Simulation summary

## Zr4N3Cl2 (P-3m1)
r²SCAN+D4 results
cell volume per atom: 15.2 Å³/atom

## Nb2VMoSe6 (P6322)
r²SCAN results
cell volume per atom: 20.2 Å³/atom

## RbSrSb (P4/nmm)
r²SCAN results
cell volume per atom: 46.1 Å³/atom

## Sc2PS (P4/mmm)
r²SCAN results
cell volume per atom: 18.2 Å³/atom

## BeMoO4 (F-43m)
GGA-PBEsol results
cell volume per atom: 19.7 Å³/atom

## YZr3Pt4Sn3Sb (P-43m)
r²SCAN results
cell volume per atom: 22.1 Å³/atom

## MgSb2 (I4122)
r²SCAN results
cell volume per atom: 31.3 Å³/atom

## GeTe2Se2S6O18F6 (P-1)
HSE06+D3 results
cell volume per atom: 15.9 Å³/atom

## NiCoMn2O6 (R3)
r²SCAN+U results
cell volume per atom: 9.6 Å³/atom

## As2S3 (P63)
r²SCAN+rVV10 results
cell volume per atom: 25.8 Å³/atom
experiment: As2S3 (P21/c): volume 23.14 Å³/atom (diffraction)

## CuCdAuSiTe4 (Pc)
HSE06+D3 results
cell volume per atom: 27.9 Å³/atom

## Na2Au2Zn (I4/mmm)
GGA-PBEsol results
cell volume per atom: 24.2 Å³/atom

## AcCrO4 (P21/c)
r²SCAN+U results
cell volume per atom: 14.7 Å³/atom

## TiW18O38 (C2/m)
r²SCAN+U results
cell volume per atom: 11.6 Å³/atom

## Sn3S4 (Pm-3m)
r²SCAN results
cell volume per atom: 23.7 Å³/atom

## OsAs4 (P21/c)
r²SCAN+rVV10 results
cell volume per atom: 18.7 Å³/atom

## Rb2NaBiF6 (C2/m)
r²SCAN results
cell volume per atom: 18.1 Å³/atom
experiment: Rb2NaBiF6 (Fm-3m): volume 18.24 Å³/atom (diffraction)

## ordered Ge0.5Si0.5 (R-3m)
r²SCAN results
cell volume per atom: 21.3 Å³/atom

## ordered GeSe0.5S0.5 (R3m)
rev-vdW-DF2 results
cell volume per atom: 21.8 Å³/atom

## SiSeS (C2/m)
r²SCAN results
cell volume per atom: 28.7 Å³/atom

## Cu3Ga3Al4 (Im-3m)
r²SCAN results
cell volume per atom: 15.7 Å³/atom

## CoZnIn2 (P42/mnm)
r²SCAN results
cell volume per atom: 18.6 Å³/atom

## NbWO5 (P4/n)
r²SCAN+U results
cell volume per atom: 13.8 Å³/atom

## Ta2WB2 (P4/mbm)
r²SCAN results
cell volume per atom: 12.2 Å³/atom